1. Hf₂Zr₃N₄ in P3̄m1, neutral Zr vacancy (V_Zr) (6-fold site), 36-atom cell: GGA-PBEsol density of states within about 0.4 eV of the Fermi level 0.389 states/eV per atom
2. Ti₂Ta₂Zn in Fmmm: r²SCAN density of states within about 0.2 eV of the Fermi level 1.209 states/eV per atom
3. HgO in P3221, Be substituting for Hg, 16.7% Be: HSE calculated widest gap near the Fermi level 2.561 eV, calculated gap between filled and empty levels 2.561 eV; vs expt.: undoped HgO (Pnma): band gap 2.2 eV (at an unstated temperature)
4. Ca₂PdNi₃As₄ in P4̄m2, Pd-site In (In_Pd), 1 in 4: DFT-LDA density of states within about 0.4 eV of the Fermi level 0.471 states/eV per atom
5. Sc₃Si₅ in P31m, neutral Si vacancy (V_Si) (6-fold site), 24-atom cell: r²SCAN largest shift of a host atom 0.228 Å
6. Mg2ZnSSe2 in Cmc21, (100) surface, 18.5 Å film: TM (remark: doubtful: it includes the strain energy of another functional's geometry) surface energy 0.6 J/m2
7. lithium niobate-type MgTiO₃: LDA+U volume 10 Å³/atom; vs expt.: MgTiO3 (R-3): volume 10.25 Å³/atom (diffraction)
8. LiNi₂Si in Fm3̄m, (110) face, 5.8 Å film: GGA-PBEsol surface energy 1.5 J/m2
9. Co₆Pd in I4/mmm, (100) face, 3.8 Å film: vdW-DF density of states within about 0.2 eV of the Fermi level 1.360 states/eV per atom, spin polarisation near the Fermi level -79.15 %, largest spin moment on one atom 1.956 μB
10. LaFeSi in P4/nmm: HSEsol density of states within about 0.4 eV of the Fermi level 0.619 states/eV per atom
11. Cu₂CdGeSSe₃ in Cm, (010) face, 12.0 Å film: GGA-PBEsol surface energy 0.6 J/m2
12. HfZr₂TiN₄ in P6̄m2: HSE density of states within about 0.4 eV of the Fermi level 0.219 states/eV per atom